Computed values

r2SCAN run on CuCN2 (space group Cmcm) finished: lattice constant a = 2.959 Å, lattice constant b = 6.264 Å, lattice constant c = 9.403 Å, density = 3.947 g/cm³, mean distance to the nearest neighbour = 1.421 Å, shortest distance between two atoms = 1.230 Å; vs expt.: a = 2.992, b = 6.178, c = 9.4 Å (diffraction, on the paper's own axes)
optB88-vdW run on CuAu-ordered InCuS₂, Au on the In site, 1-in-8 replacement finished: largest spin moment on one atom = 0.000 μB
TASK run on LiNaKRbTe₂ (space group Pmm2) (remark: doubtful) finished: hole mass (harmonic mean over directions) = 1.226 m_e
HSE03 run on SnVS₂Se₂ (space group P3̄m1), In on the Sn site, 1-in-4 replacement (remark: doubtful: the run may have ended in a false, metastable or unconverged electronic or spin state) finished: net spin moment of the cell = 3.862 μB, largest spin moment on one atom = 1.664 μB
MS-B86bl run on Al₂FeTa₆ (space group P6̄2m) finished: density of states within about 0.4 eV of the Fermi level = 0.647 states/eV per atom
PBEsol run on YSc2 (space group P-3m1), Hf substituting for Y, 1 in 9 finished: substitution energy = 0.2 eV
r2SCAN run on NiCo₄Nb (space group F4̄3m), Hf on the Nb site, 1-in-4 replacement (remark: doubtful) finished: net spin moment of the cell = 25.25 μB
rVV10 run on At2Br (space group C2), sheet, 1 layer finished: hole mass (harmonic mean over directions) = 1.042 m_e
MS-PBEl run on Ga₇InBa₂ (space group P4̄m2), neutral Ba-on-Ga antisite (site 2 of 5), 30 atoms/cell finished: density of states within about 0.4 eV of the Fermi level = 0.310 states/eV per atom
r2SCAN+SOC run on RhMo₂V₃ (space group P4/mmm), (110) face, t_film = 6.4 Å finished: work function = 4.7 eV
PBEsol run on Sn2HgBi2 (space group P-1), (001) surface, 23.0 Å film (remark: doubtful) finished: density of states within about 0.2 eV of the Fermi level = 0.543 states/eV per atom
PBEsol run on AlCaSi (space group I4₁md), Sb on the Si site, 1-in-10 replacement finished: substitution energy = -0.1 eV